Computed values

With AM05, we obtain for the (110) surface plane of Nb$_{3}$Ni$_{2}$ [I4/mmm, tetragonal] (thickness t = 9.0 Å) a work function of 3.88 eV.
With PET-MAD-S 1.6 (machine-learned potential), we obtain for vanadium replacing tellurium in PbGeTeO$_{6}$ [P312, trigonal] (1-in-6 replacement) a substitution energy of -3.82 eV.
Calculations on germanium replacing tantalum in wolframite-type indium tantalate (1-in-4 replacement) with TPSS yield a net spin moment of the cell of 1 μB and a largest spin moment on one atom of 0.281 μB.
With r2SCAN+D3(BJ), we obtain for bismuth replacing selenium (site 5 of 5) in ordered PtS$_{0.6}$SeTe$_{0.4}$ [P3m1, trigonal] (20% Bi doping) a lattice constant a of 3.765 Å, a lattice constant c of 25.73 Å, a mean distance from the doped site to its 3 nearest neighbours of 2.749 Å and a change in volume per atom of -0.364 %.
With rev-vdW-DF2, we obtain for ScHfCoZn [P4mm, tetragonal] a density of states within about 0.4 eV of the Fermi level of 0.773 states/eV per atom and a spin polarisation near the Fermi level of -3.35 %.
Calculations on neutral interstitial sodium in sodium hexafluorozirconate [P$\bar{3}$1m, trigonal] (simulation box of 27 atoms) with r2SCAN yield a net spin moment of the cell of 1 μB and a largest spin moment on one atom of 0.175 μB.
Calculations on Ti$_{2}$GeO$_{6}$ [C222, orthorhombic] with PBEsol yield a volume of 18.8 Å³ per atom.
With HSE06, we obtain for Cd$_{4}$HgZn$_{2}$S$_{7}$ [Cm, monoclinic] a calculated widest gap near the Fermi level of 1.994 eV and a calculated gap between filled and empty levels of 1.994 eV.
With PBEsol, we obtain for RhMn$_{2}$NiSe$_{8}$ [C2/m, monoclinic] (remark: not the ground state; doubtful: it includes the strain energy of another functional's geometry) a formation energy of -0.38 eV per atom.
With PBEsol, we obtain for tetragonal barium molybdate a volume of 16.4 Å³ per atom. Experiment gives it a volume of 16.67 Å³/atom (298 K, diffraction).
With r2SCAN, we obtain for MgCu$_{3}$Zn$_{9}$ [P$\bar{1}$, triclinic] a lattice constant a of 4.986 Å, a lattice constant b of 6.476 Å and a lattice constant c of 6.584 Å.
Calculations on ZnGa$_{2}$SnN$_{4}$ [I$\bar{4}$, tetragonal] with HSE06 yield a calculated widest gap near the Fermi level of 1.953 eV and a calculated gap between filled and empty levels of 1.953 eV.
Calculations on gold replacing copper (next to 8 Al, 4 Cu and 2 Ni) in PtNi$_{2}$Cu$_{3}$Al$_{6}$ [Fmm2, orthorhombic] (1-in-6 replacement) with HSEsol yield a density of states within about 0.4 eV of the Fermi level of 0.183 states/eV per atom.
With SG4, we obtain for BaSrSO [I$\bar{4}$m2, tetragonal] a calculated band gap of 1.92 eV.
Calculations on neutral interstitial platinum in Sr$_{2}$PtH$_{4}$ [I4/mmm, tetragonal] (simulation box of 35 atoms) with r2SCAN+D3(BJ) yield a calculated widest gap near the Fermi level of 1.401 eV and a calculated gap between filled and empty levels of 0.000 eV.
With PET-OMAD-S (machine-learned potential), we obtain for HfZr$_{5}$GaBi$_{2}$ [Amm2, orthorhombic] a volume of 22.0 Å³ per atom.
Calculations on SrPdAuSi2 [I-4m2] with HSE06 yield a calculated band gap of 0.00 eV.
With HSE06, we obtain for the (010) surface plane of RuCo$_{4}$Ni [Amm2, orthorhombic] (thickness t = 5.0 Å) a magnetic moment of 1.78 μB per atom.
With optB88-vdW, we obtain for Fe2P2O7 [C2/m] a magnetic moment of 0.73 μB per atom.
Calculations on MgTaRuCo [F$\bar{4}$3m, cubic] with rVV10 yield a density of states within about 0.4 eV of the Fermi level of 0.302 states/eV per atom.
With HSE12, we obtain for the (100) surface plane of ordered Hf$_{0.5}$Ti$_{0.5}$S$_{2}$ [P2$_{1}$, monoclinic] (thickness t = 5.8 Å) an ionization energy of 6.02 eV.
With r2SCAN+SOC, we obtain for neutral palladium on the barium site in BaPd$_{4}$Bi$_{2}$ [P4$_{2}$/mnm, tetragonal] (28-atom supercell, referenced to the pure elements) (remark: doubtful: it includes the strain energy of another functional's geometry) a formation energy of 2.39 eV.
Calculations on the (11$\bar{2}$0) surface plane of Mg$_{2}$BiN [R$\bar{3}$m, rhombohedral] (thickness t = 9.9 Å) with MS1 yield a density of states within about 0.2 eV of the Fermi level of 0.351 states/eV per atom.
Calculations on the (11$\bar{2}$0) surface plane of Ba$_{6}$IrPt [R$\bar{3}$, rhombohedral] (thickness t = 11.4 Å) with TASK yield a work function of 1.58 eV.